Calculations on a (001)-oriented Na2Zn2Si2O7 surface [C2221, no. 20] with r²SCAN yield an ionization potential of 5.64 eV.
With HSE, we obtain for Tl2TeBr4 [I4/mmm, no. 139] a calculated band gap of 2.17 eV.
With diffusion Monte Carlo on cohesion (with LDA's fixed nodes, against r²SCAN+rVV10), we obtain for cubic BaF2 a correction by diffusion Monte Carlo to the cohesive energy of -0.16 eV per atom.
With HSE, we obtain for Magnéli phase V5O9 [P-1] a calculated least direct gap of 1.57 eV, a density of 4.67 g/cm³ and an energy above competing phases of 12 meV/atom. Experimentally, it has a band gap of 0.2 eV.
With r²SCAN+rVV10, we obtain for a (10-1)-oriented Ga2Se5 surface [C2/m, no. 12] a surface energy of 0.17 J/m2.
With r²SCAN, we obtain for KBPO4F [Cc, no. 9] a calculated band gap of 7.08 eV.
Calculations on NaGdTi2O6 [Pmn21, no. 31] with r²SCAN+U yield a volume of 11.1 Å³/atom.
Calculations on CuBSeS [Cc, no. 9] with AFQMC on cohesion (against r²SCAN) yield a correction by AFQMC to the cohesive energy of -0.01 eV per atom.
With HSE, we obtain for Cu2GaBO4 [I-4, no. 82] a calculated least direct gap of 1.74 eV.
Calculations on Er2CoRu3Ge4 [P-4m2] with PBEsol+DMFT at 600 K with a fixed double counting (remark: 4f levels left out) yield a magnetic ions' share of the states at the poorer edge of the gap by DMFT, taken as 0 if there is no gap or a wide band sets it of 0.00 %.
Calculations on NiCrTiS4 [Imma] with r²SCAN yield a calculated band gap of 0.00 eV.
Calculations on HoMnSi [Pnma] with r²SCAN (remark: 4f moments left out) yield a largest atomic moment of 3.59 μB, a magnetisation of 0.00 T, a size of the spin polarisation at Fermi level of 0.00 % and a lead of parallel spins over the best other order of -130 meV per magnetic atom.
With r²SCAN, we obtain for a (102)-oriented Mn2Pd3Sn surface [C2/m, no. 12] a work function of 4.37 eV.
With r²SCAN, we obtain for LuMnSi [Pnma] a shear modulus of 67 GPa and a Young's modulus of 162 GPa.
With r²SCAN, we obtain for a (211)-oriented V6NiGa surface [Pm-3, no. 200] a work function of 4.10 eV.
With PBEsol+DMFT at 600 K with a fixed double counting, paramagnetic, we obtain for Y3RhGe2 [Pnma, no. 62] a paramagnet's gap by DMFT of 0.0 eV, a mass enhancement by DMFT of 1.00, an electronic heat capacity coefficient γ by DMFT, per formula unit of 9.8 mJ/(mol K²), a largest instantaneous local moment along one axis by DMFT of 1.19 μB and a paramagnet's largest lasting local moment along one axis by DMFT of 0.00 μB.
With r²SCAN+rVV10, we obtain for ilmenite-type CuVO3 [R-3, no. 148] a density of 5.53 g/cm³, an energy above competing phases of -21 meV/atom and a cohesive energy of 5.49 eV/atom.
With r²SCAN, we obtain for SrPbTi2O6 [Amm2, no. 38] a magnetic moment of 0.00 μB/atom.
Calculations on Mn2ZnN [Cmcm, no. 63] (u: 6.3, double counting: fixed, bands: pbesol, kelvin: 600) with PBEsol+DMFT at 600 K with U = 6.3 eV, no U on the anions and a fixed double counting yield a magnetic ions' share of the states at the poorer edge of the gap by DMFT, taken as 0 if there is no gap or a wide band sets it of 0.00 %.
With HSE, we obtain for Sr2Sn(OH)8 [P21/c, no. 14] a calculated least direct gap of 5.85 eV.
Calculations on α-ZnP2 [P43212] with HSE06, without spin-orbit coupling yield a calculated band gap in the cell of 2.19 eV. In the lab, ZnP2 (P43212) shows a band gap of 2.1 eV (single crystal, indirect gap).
With r²SCAN, we obtain for GdB [Cmcm] a volume of 19.1 Å³/atom.
Calculations on LuFeB4 [Pbam, no. 55] with r²SCAN yield a bulk modulus of 208 GPa.
With AFQMC on cohesion (against r²SCAN+rVV10), we obtain for rock salt NaF [Fm-3m, no. 225] a correction by AFQMC to the cohesive energy of 0.02 eV per atom.
Calculations on YNi4P2 [P42/mnm, no. 136] with r²SCAN yield a formation energy of -0.86 eV/atom.
With r²SCAN, we obtain for Re2SeS3 [P-1, no. 2] a density of 7.48 g/cm³, an energy above competing phases of 0 meV/atom and a cohesive energy of 5.04 eV/atom.
With r²SCAN, we obtain for Li2Si [R-3m] a formation energy of -0.23 eV/atom.
With HSE, we obtain for double perovskite Sr2CuTeO6 a calculated least direct gap of 3.70 eV, a density of 6.12 g/cm³ and an energy above competing phases of -3 meV/atom.
Calculations on a (110)-oriented Cs2NaTlF6 surface [Fm-3m, no. 225] with r²SCAN yield a surface energy of 0.39 J/m2.
Calculations on ScRuGe [P-62m, no. 189] with r²SCAN yield a volume of 16.1 Å³/atom.
Calculations on chalcopyrite CdSnAs2 [I-42d, no. 122] with the RPA on a second structure type (on r²SCAN's orbitals) yield a relative energy of the α-NaFeO2-type form by the RPA of 159 meV per atom and an absolute RPA energy difference from the α-NaFeO2-type form of 159 meV per atom.
With the RPA on formation and cohesion (on r²SCAN's orbitals), we obtain for C4H12NBr [P4/nmm] a cohesive energy by the RPA of 3.67 eV per atom and a formation energy by the RPA of -0.21 eV per atom.